Simulation summary

Crystal	Space group	Case	Functional	Remark	Result	lab value
Cr2Ga	I4/mcm	-	r2SCAN	doubtful: it relaxed to a cell whose proportions differ from the given one's by over 8%	density of electronic states g(E) within roughly 0.2 eV on either side of the Fermi level 0.622 states/eV per atom	-
orthorhombic CuGa3	Cmmm, orthorhombic	-	PBEsol	-	E_form 0.0 eV/atom	-
trigonal Mg5ZnSe5Te	P3, trigonal	-	PET-OMat-S (machine-learned potential)	-	volume 28 A^3/atom	-
orthorhombic BaPbSn2O6	Amm2, orthorhombic	-	PBEsol	-	harmonic mean of the directional hole effective masses 1.311 m_0; GH 75.85 GPa; Young's modulus E in the Hill approximation 192.1 GPa; ν_VRH 0.266; longitudinal sound velocity vl (polycrystalline) 5.425 km s⁻¹	-
rhombohedral InSbSeTe2	R3m, rhombohedral	at a pressure of 4 GPa	rev-vdW-DF2	-	spectral reflectance at 589 nm 63.08 %; refractive index at 589 nm 4.498; extinction coefficient k at 589 nm 4.301; refractive index at 193 nm 1.366; extinction coefficient k at 193 nm 1.710	-
cubic Nb3Sn	-	-	r2SCAN	-	volume 19 A^3/atom	volume = 18.64 Å³/atom (diffraction)
Li2CaAg2As2	R-3m	-	PET-MAD-S 1.6 (machine-learned potential)	-	volume 19 A^3/atom	-
Na2ScH5	P4/mmm	-	LDA	-	electron effective mass m* 0.85 m_0	-